{"compound": "YAgSeTe", "space_group": "R-3m, No. 166", "system": "in the unit cell of LaAgSeTe", "method": "r²SCAN", "CBM effective mass [m₀]": 0.60}
{"compound": "CrPd2Cu6", "space_group": "C2/m", "method": "vdW-DF-C09", "net magnetic moment μ [μB/atom]": 0.38}
{"compound": "N", "space_group": "Immm, No. 71", "system": "external pressure of 6 GPa", "method": "HSE06+BSE", "electron–hole binding energy of the lowest direct excitonic state [eV]": 4.523, "lowest bright exciton energy [eV]": 7.379, "589 nm refractive index with excitonic contributions included": 1.576, "observed": "N2 (solid) at ambient pressure: refractive index = 1.22 (4 K)"}
{"compound": "Cs4SnO4", "space_group": "C2/m, No. 12", "method": "MACE-MPA-0 (machine-learned potential)", "remark": "doubtful: it relaxed to a cell whose proportions differ from the given one's by over 8%", "average volume per atom [Å^3/atom]": 28.8, "observed": "Cs4SnO4 (P21/c): volume = 25.88 Å³/atom (diffraction)"}
{"compound": "Xe", "space_group": "P63/mmc", "system": "at 4 GPa", "method": "r2SCAN+D3(BJ)", "average volume per atom [Å^3/atom]": 42.1}
{"compound": "InAl3Sb3As", "space_group": "P3m1, No. 156", "system": "biaxially strained by +2% in the (11-20) plane", "method": "r²SCAN", "average volume per atom [Å^3/atom]": 29.9}
{"compound": "TaFeNi2", "space_group": "I4/mmm, No. 139", "method": "PET-OMat-S (machine-learned potential)", "K0 [GPa]": 170}
{"compound": "Sc4Pd3", "space_group": "R-3m", "method": "SevenNet-0 (machine-learned potential)", "K0 [GPa]": 90}
{"compound": "Ru4IrCo", "space_group": "P3m1, No. 156", "system": "under uniaxial strain of -0.8% in the [11-20] direction", "method": "PBEsol", "average volume per atom [Å^3/atom]": 13.0}
{"compound": "K2CuC2O6", "space_group": "Fdd2, No. 43", "system": "external pressure of 9 GPa", "method": "PBEsol", "remark": "doubtful: the result may have an error that comes from the set-up or the analysis", "hole eff. mass (directional harmonic avg.) [m₀]": 5.168}
{"compound": "In2ZrCl6", "space_group": "P-3m1", "method": "r2SCAN+rVV10", "formation enthalpy [eV atom⁻¹]": -1.68}
{"compound": "Ti4RuAu", "space_group": "P4/mmm, No. 123", "method": "MS-PBEl", "reflectivity at 589 nm [%]": 59.61, "index of refraction n for 589 nm light": 3.844, "k at 589 nm": 3.822, "index of refraction n for 193 nm light": 1.188, "k at 193 nm": 2.420}